Fe5Ga [Cmmm], (100) surface, 5.9 Å film
functional: HSE06 hybrid DFT
magnetic moment per atom: 2.41 Bohr magnetons per atom

Rh₆CoCuGa₈ [I4/mmm, #139]
functional: BEEF-vdW
magnetic moment per atom: 0.05 Bohr magnetons per atom

Heusler Rh₂NiSn
functional: optPBE-vdW
magnetic moment per atom: 0.24 Bohr magnetons per atom
measured: saturation moment per atom = 0.15 μB (L2_1 Heusler, 4.2 K, in 66 kOe field)

Na₃SbCo₂O₆ [C2/m, #12], (010) facet, 13.6 Å thick layer
functional: BLYP
magnetic moment per atom: 0.50 Bohr magnetons per atom

UCuAs₂ [P4/nmm, #129], (100) facet, 5.9 Å thick layer
functional: HSE06 hybrid DFT
magnetic moment per atom: 0.59 Bohr magnetons per atom

GdNi4Si [Cmmm]
functional: DFT (PBEsol)
magnetic moment per atom: 1.18 Bohr magnetons per atom
measured: saturation moment per atom = 1.2 μB (powder, 5 K, magnetisation in 50 kOe)

MnNi₅ [P6̄2m, #189], (101̄0) facet, 14.8 Å thick layer
functional: DFT (PBEsol)
magnetic moment per atom: 1.03 Bohr magnetons per atom

Mg2ZnNiF8 [P-1]
functional: DFT-LDA
magnetic moment per atom: 0.17 Bohr magnetons per atom

Pt₆Ni₅P [Immm, #71], (001) facet, 11.5 Å thick layer
functional: DFT (PBEsol)
magnetic moment per atom: 0.34 Bohr magnetons per atom

Ir3CoSi2 [Pmc21], (110) surface, 10.4 Å film
functional: DFT (PBEsol)
magnetic moment per atom: 0.18 Bohr magnetons per atom

HfZrVN₃ [Imm2, #44], (010) facet, 8.9 Å thick layer
functional: DFT (PBEsol)
magnetic moment per atom: 0.00 Bohr magnetons per atom

YCrO₄ [I4₁/amd, #141], (110) facet, 10.0 Å thick layer
functional: DFT (PBEsol)
magnetic moment per atom: 0.17 Bohr magnetons per atom

YMnGe [P4/nmm, #129], (101) facet, 10.3 Å thick layer
functional: HSE06 hybrid DFT
magnetic moment per atom: 1.07 Bohr magnetons per atom

VRuCoGa [F-43m], (110) surface, 8.2 Å film
functional: r2SCAN meta-GGA
remark: doubtful
magnetic moment per atom: 0.07 Bohr magnetons per atom

ScMoC₂, (112̄0)-oriented film, thickness: approx. 8 Å, indexing: ordered cell, substitution: Lu for outermost Sc
functional: r2SCAN meta-GGA
magnetic moment per atom: 0.15 Bohr magnetons per atom

Fe₇Co₂ [P3̄m1, #164], (0001) facet, 14.6 Å thick layer
functional: vdW-DF2
magnetic moment per atom: 2.42 Bohr magnetons per atom

Rh₃Ni [Pmmm, #47], (110) facet, 6.5 Å thick layer
functional: HSEsol
magnetic moment per atom: 1.16 Bohr magnetons per atom

MnPdP [P4/nmm, #129], (100) facet, 7.3 Å thick layer
functional: HSE12s
magnetic moment per atom: 1.29 Bohr magnetons per atom

CrMoPt₆ [P6̄m2, #187]
functional: TM
magnetic moment per atom: 0.37 Bohr magnetons per atom

fcc Co
functional: OFR2
magnetic moment per atom: 1.65 Bohr magnetons per atom
measured: saturation moment per atom = 1.7 μB (fcc, approximate value)

TiPd2Zn3 [P4mm], (110) surface, 4.5 Å film
functional: DFT (PBEsol)
magnetic moment per atom: 0.00 Bohr magnetons per atom

FeOs₂RuAl₈ [Pm, #6]
functional: PBEsol+SOC
magnetic moment per atom: 0.07 Bohr magnetons per atom

Ti₄NiGe₃ [I4/mcm, #140], (101) facet, 11.0 Å thick layer
functional: HSE06 hybrid DFT
magnetic moment per atom: 0.47 Bohr magnetons per atom

LaCoNiAs₂ [I4̄m2, #119]
functional: HISS
magnetic moment per atom: 0.31 Bohr magnetons per atom

NiFe [I41/amd], (101) surface, 12.5 Å film
functional: rev-vdW-DF2
magnetic moment per atom: 1.70 Bohr magnetons per atom

FePtCu2 [I-4m2]
functional: r²SCAN+rVV10
magnetic moment per atom: 0.92 Bohr magnetons per atom

Fe6PdPt3Ni4 [P1]
functional: r2SCAN meta-GGA
magnetic moment per atom: 1.60 Bohr magnetons per atom

FeN₄ [P1̄, #2], (110) facet, 7.1 Å thick layer
functional: HSE06 hybrid DFT
magnetic moment per atom: 0.30 Bohr magnetons per atom

CoCu2Al3 [P3m1], (11-20) surface, 5.4 Å film
functional: vdW-DF-cx
magnetic moment per atom: 0.17 Bohr magnetons per atom

Zr₂Ti₂CrN₅ [I4/mmm, #139], (110) facet, 8.7 Å thick layer
functional: r²SCAN+rVV10
magnetic moment per atom: 0.31 Bohr magnetons per atom

Eu₂Zn₄Si₃Ge [Amm2, #38]
functional: HSE06 hybrid DFT
magnetic moment per atom: 1.40 Bohr magnetons per atom

Fe₅O₈ [C2/m, #12], (110) facet, 4.8 Å thick layer
functional: r²SCAN+rVV10
magnetic moment per atom: 1.69 Bohr magnetons per atom